PET-MAD-S 1.6+D3(BJ) (machine-learned potential) gives Cd3HgSe6Zn2 (P3m1) a B0 of 53 GPa.
LDA predicts that ordered In0.5Ga0.5Sb (P3m1) has a B0 of 50 GPa.
PET-OMat-S (machine-learned potential) gives CsSrGa4H4 (P2/m) a B0 of 30 GPa.
PBEsol gives HLuO2 (Pa-3) (with the lattice vectors of HInO2) a B0 of 209 GPa.
PET-OMat-S (machine-learned potential) gives HgS2Se2Zn3 (Pmm2) a B0 of 57 GPa.
MACE-MPA-0 (machine-learned potential) gives Ba4Hf5O15Pb (P4/mmm) a B0 of 163 GPa.
PBEsol predicts that Fe3Zn (Pm-3m) has a B0 of 140 GPa.
PET-OMAD-S+D3(BJ) (machine-learned potential) predicts that Al3In4N8Sc (Pm) has a B0 of 160 GPa.
r2SCAN+rVV10 gives 6H-CdI2 (P3m1) a B0 of 19 GPa. In experiments on CdI2 (CdI2 type, P-3m1), the bulk modulus is 18.04 GPa (298 K, isothermal, Hill average from single-crystal constants, Brillouin scattering).
PET-OMat-S+D3(BJ) (machine-learned potential) predicts that AlGaIn3Sb5 (Cm) has a B0 of 45 GPa.
PBE gives B2Ru (Fddd) a B0 of 298 GPa. As measured, B2Ru (Pmmn) has a bulk modulus of 281 GPa (X-ray diffraction under pressure).
PBEsol gives CSi2 (Imma) a B0 of 155 GPa.
PBEsol predicts that K3Br2I (P-6m2) has a B0 of 14 GPa.
PET-OMAD-S (machine-learned potential) predicts that TaNbP2 (C2) has a B0 of 189 GPa.
MACE-MPA-0+D3(BJ) (machine-learned potential) predicts that beta-InSe (P63/mmc) has a B0 of 30 GPa. In experiments on InSe (3-layer polytype, R3m), the bulk modulus is 35 GPa (ultrasonic measurement).
PET-OMat-S (machine-learned potential) gives ordered Ge0.5Si0.5O2 (Cmmm) a B0 of 230 GPa.